Computed values

With DFT (PBEsol), we obtain for Gd incorporated on the Cd sublattice (Gd_Cd) in chalcopyrite cadmium germanium diarsenide (substitution level 1/8) (remark: doubtful) a total spin magnetic moment of the cell of 6.968 Bohr magnetons and a largest atomic spin magnetic moment of 6.757 Bohr magnetons.

With WC, we obtain for RuAl6Si2 in P-62m (remark: doubtful: it includes the strain energy of another functional's geometry) a formation enthalpy of -0.21 eV/atom.

With hybrid DFT (HSE06), we obtain for the (101) tetragonal InAg2Sr2 surface in P4/mbm, tetragonal (9.4 Å thin film) a work function φ of 2.69 eV.

Calculations on Al5Sb3Se3 in Pmm2 with DFT (PBEsol) yield a formation enthalpy of -0.38 eV/atom.

With v2-sregTM, we obtain for monoclinic Zn2Au5 in C2/c, monoclinic a near-Fermi-level density of states (DOS, window half-width ≈ 0.4 eV) of 0.259 states/eV per atom.

With hybrid DFT (HSE06), we obtain for VSnS4 in Imma a total magnetic moment per atom of 0.17 Bohr magnetons per atom.

With DFT (LDA), we obtain for the (100) monoclinic Ga2InP3 surface in C2/m, monoclinic (17.9 Å thin film) an electron affinity (EA) of 4.32 eV.

Calculations on Ge substituting for Al in MgAu4Zn2Al in R-3m (1 in 4) with DFT (PBEsol) yield a near-Fermi-level density of states (DOS, window half-width ≈ 0.4 eV) of 0.261 states/eV per atom.

With DFT (PBEsol), we obtain for F incorporated on the B sublattice (F_B) (site 1 of 2) in tetragonal Fe4Y3B4C3 in I4/mmm, tetragonal (12.5% F doping) a near-Fermi-level density of states (DOS, window half-width ≈ 0.4 eV) of 0.549 states/eV per atom, a spin polarization near the Fermi level of -34.64 %, a total spin magnetic moment of the cell of 14.13 Bohr magnetons and a largest atomic spin magnetic moment of 2.125 Bohr magnetons.

Calculations on the (001) surface of monoclinic manganese metagermanate (MnGeO3) in C2/c, monoclinic (10.3 Å thin film) with hybrid DFT (HSE06) (remark: not the ground state) yield a computed band gap of 2.29 eV.

Calculations on triclinic CdRbSbBr5Cl in P1, triclinic with DFT (PBEsol) yield a volume per atom of 36.3 Å^3/atom.

With DFT (r2SCAN), we obtain for rhombohedral Ta5TiGe3 in R3, rhombohedral (remark: doubtful: the cell is unstable against strain in DFT) a second-order elastic constant C11 of 173.8 GPa, a second-order elastic constant C12 of 143.3 GPa, a second-order elastic constant C13 of 146.6 GPa, a second-order elastic constant C33 of 262.1 GPa and a second-order elastic constant C44 of 70.88 GPa.

Calculations on a neutral Hf monovacancy (V_Hf) (15-fold site) in monoclinic PtHf10Sb5 in C2, monoclinic (32 atoms/cell) with TM yield a near-Fermi-level density of states (DOS, window half-width ≈ 0.4 eV) of 0.712 states/eV per atom.

Calculations on the (010) monoclinic Sn2CuAs3 surface in Cc, monoclinic (18.7 Å thin film) with DFT (LDA) (remark: doubtful: it includes the strain energy of another functional's geometry) yield a surface energy per unit area of 0.74 J/m2.

Calculations on orthorhombic BiNO4 in Aem2, orthorhombic with DFT (LDA) yield a direction-averaged hole mass mh (harmonic mean) of 2.891 m_0.

Calculations on the (100) tetragonal AlPd2LaMg surface in P4/nmm, tetragonal (12.8 Å thin film) with r²SCAN+rVV10 yield a work function φ of 3.56 eV.

With DFT (PBEsol), we obtain for Cu incorporated on the Co sublattice (Cu_Co) in orthorhombic ZnCo2Y2 in Immm, orthorhombic (substitution level 1/12) (remark: doubtful: it relaxed to a cell whose proportions differ from the given one's by over 8%) a near-Fermi-level density of states (DOS, window half-width ≈ 0.4 eV) of 0.794 states/eV per atom, a spin polarization near the Fermi level of -3.15 %, a total spin magnetic moment of the cell of 1.013 Bohr magnetons and a largest atomic spin magnetic moment of 0.379 Bohr magnetons.

Calculations on monoclinic PdLa2Ge2 in C2/m, monoclinic with EV93 yield a near-Fermi-level density of states (DOS, window half-width ≈ 0.4 eV) of 0.608 states/eV per atom.

With DFT (r2SCAN), we obtain for Br incorporated on the Se sublattice (Br_Se) in tetragonal InCu2BSe4 in I-4, tetragonal (substitution level 1/20) an a of 5.531 Å, a length of lattice vector c of 10.93 Å, a mean dopant–nearest-neighbour distance of 2.539 Å and a ΔV_atom/V_atom of 1.508 %.

Calculations on Zn incorporated on the Pt sublattice (Zn_Pt) in tetragonal PdPtHf4 in P4/mmm, tetragonal (substitution level 1/4) with hybrid DFT (HSE06) (remark: doubtful: it includes the strain energy of another functional's geometry) yield an energy of substitution of 1.97 eV.

Calculations on the (100) surface of Zr4CoNi in I422 (12.7 Å film) with hybrid DFT (HSE06) (remark: doubtful: it includes the strain energy of another functional's geometry) yield a surface energy per unit area of 1.92 J/m2.

With DFT (LDA), we obtain for alpha-manganous sulfate a direction-averaged hole mass mh (harmonic mean) of 1.261 m_0 and a largest atomic spin magnetic moment of 4.821 Bohr magnetons. Experimentally, it has an ordered moment of 4.8 μB (for Mn, 4.2 K, neutron powder diffraction).

Calculations on a sheet of rhombohedral Sb2STe2 in R-3m, rhombohedral (1 monolayer) with rVV10 yield a VBM depth below vacuum of 5.20 eV.

With hybrid DFT (HSE06), we obtain for the (001) monoclinic TlBeCl3 surface in C2/m, monoclinic (10.5 Å thin film) a computed lowest direct bandgap of 5.426 eV.

With r²SCAN+SOC, we obtain for trigonal Zn2LaBaSi2 in P-3m1, trigonal a near-Fermi-level density of states (DOS, window half-width ≈ 0.4 eV) of 0.473 states/eV per atom.

Calculations on Zr2FeSi2 in P4/mbm with PET-OMat-S (machine-learned potential) yield a formation enthalpy of -0.74 eV/atom.

With HISS, we obtain for Mn incorporated on the vanadium sublattice (Mn_V) (site 4 of 4) in trigonal Mo3V8Hf in P3m1, trigonal (substitution level 1/24) a near-Fermi-level density of states (DOS, window half-width ≈ 0.4 eV) of 0.388 states/eV per atom.

With DFT (PBEsol), we obtain for monoclinic GaAl3In3P2As5 in Cm, monoclinic a compression modulus of 67 GPa.

With DFT (PBEsol), we obtain for orthorhombic W2Cr3VMn2O16 in Imm2, orthorhombic (remark: not the ground state) a near-Fermi-level density of states (DOS, window half-width ≈ 0.4 eV) of 0.484 states/eV per atom, a spin polarization near the Fermi level of 34.13 %, a largest atomic spin magnetic moment of 3.003 Bohr magnetons and a mixing energy relative to MnCr2WO8 and MnV2WO8 in the Cmmm structure of -2.517 meV per atom.

With vdW-DF2, we obtain for W4Te7S in Pm (remark: doubtful: it includes the strain energy of another functional's geometry) a mixing energy relative to WTe2 and WS2 in the Pmn21 structure of 39.18 meV per atom.

Calculations on the (100) tetragonal yttrium oxide chloride surface (7.7 Å thin film) with DFT (r2SCAN) yield an electron affinity (EA) of 1.81 eV.

Calculations on rhombohedral Ag3Ti3S8 in R-3m, rhombohedral with DFT (PBEsol) yield a near-Fermi-level density of states (DOS, window half-width ≈ 0.4 eV) of 0.372 states/eV per atom, a Hill-averaged shear modulus GH of 13.09 GPa, a modulus of elasticity (Hill average) of 37.33 GPa, a second-order elastic constant C11 of 116.0 GPa, a second-order elastic constant C12 of 58.16 GPa and a second-order elastic constant C13 of 69.56 GPa.